First-principles data

compound & space group & system & observed & method & volume [Å³/atom] \\
\hline
Li4Ag & I4/m & - & - & SOGGA & 16.6 \\
fluorite-type PtSn2 & - & +1.5% biaxial strain in the (111) plane & unstrained PtSn2 (Fm-3m): volume = 22.25 Å³/atom (diffraction) & DFT (PBEsol) & 22.7 \\